Simulation summary

| Compound | Symmetry | System | Functional | Remark | Volume [Å³/atom] | experimental value |
|---|---|---|---|---|---|---|
| sodium zinc gallium oxide (NaZn2GaO4) | I-42m | (110) in-plane biaxial strain of +1% | CHGNet 0.3.0 (machine-learned potential) | - | 13.0 | - |
| C2HgN2Te2 | P21/c | - | BEEF-vdW | - | 30.1 | - |
| silver chromium oxide (Ag2CrO2) | P-3m1 | - | DFT-PBEsol | - | 12.7 | - |
| tetragonal Mn3Ga | - | -1% axial strain in the [001] direction | DFT-r2SCAN | - | 13.3 | - |
| intermetallic TaMoW3 | I4mm | - | DFT-r2SCAN | - | 16.2 | - |
| full-Heusler NbNi2Ga | - | - | DFT-PBEsol | - | 12.9 | - |
| Ba2MgCdAu4Zn2 | C222 | - | DFT-r2SCAN | - | 24.1 | - |
| NaHSe | Ama2 | - | PET-MAD-S 1.6 (machine-learned potential) | - | 24.9 | - |
| sodium copper oxide (NaCu3O2) | P-3m1 | - | AM05 | - | 14.8 | - |
| strontium copper oxide (SrCu2O2) | I41/amd | - | rigid-ion Morse (force field) | doubtful: it relaxed to a cell whose proportions differ from the given one's by over 8% | 13.7 | - |
| intermetallic Ni3InSn2 | Cmmm | - | DFT-HSE06 | - | 16.9 | - |
| Ba4ZnCd | Cmmm | - | vdW-DF3-opt1 | - | 41.7 | - |
| elpasolite Cs2KScCl6 | - | - | r2SCAN0 | - | 32.3 | - |
| B2 TiRu | Pm-3m | - | DFT-PBEsol | - | 14.1 | volume = 14.47 Å³/atom (diffraction) |
| Hf6PtAl2 | P-62m | -2% biaxial strain in the (11-20) plane | rMS-RPBEl | - | 19.6 | - |
| ZrGe3Si2N8 | R-3m | - | PET-OMat-S (machine-learned potential) | - | 10.3 | - |